First-principles data

anatase HfO2 in I41/amd, (001) surface, 10.5 Å film by r2SCAN → calculated smallest direct gap 4.297 eV; vs measured: bulk HfO2 (phase not stated): smallest direct gap 5.9 eV
In4Ga2AsP5 in Cm by rSCAN (remark: doubtful: it includes the strain energy of another functional's geometry) → energy of mixing from In2GaP3 and In2GaAs3 in the Imm2 structure -0.703 meV/atom
YNi2B2C (yttrium nickel borocarbide) in I4/mmm, #139, (100) facet, film thickness 5.3 Å by PBEsol → work function 4.14 eV
Sb4Se3Te3 in Pm, #6, nanosheet, 2-layer by PBE+D3(BJ) (remark: doubtful) → electron affinity 4.81 eV
NiCoB2 in Amm2, #38, (110) facet, film thickness 4.1 Å by PBEsol → surface energy 2.06 J/m²
L12 Pd3Ti, (111) facet, film thickness 8.9 Å by PBEsol → surface energy 1.88 J/m²
cubic zinc sulfide, (110) facet, film thickness 5.8 Å by LDA → electron affinity 4.02 eV; vs measured: electron affinity 3.8 eV ((110) face, photoemission ionisation energy minus band gap)
TiHf2CN2 in Imm2, #44, (010) facet, film thickness 4.5 Å by r2SCAN → density of states within about 0.2 eV of the Fermi level 0.449 states/eV per atom
CrF2 (chromium(II) fluoride) in P2_1/c, #14, substitutional manganese impurity at the chromium site (Mn_{Cr}), biaxial ε∥ = -1.2% on (100), doping level 1/12 by r2SCAN+rVV10 → net spin moment of the cell 49 μB, largest spin moment on one atom 4.165 μB
In3AlSr2S8 in Pm, #6 by PET-OMat-S+D3(BJ) (machine-learned potential) → formation energy -1.26 eV per atom
NiNbSi in F-43m, #216, neutral nickel-on-niobium antisite (Ni_{Nb}), 24-atom host supercell by r2SCAN+rVV10 → density of states within about 0.4 eV of the Fermi level 0.581 states/eV per atom
Zn2CaAs2 in P-3m1, #164, (11-20) facet, film thickness 8.4 Å by HSE06@PBE → calculated smallest direct gap 1.543 eV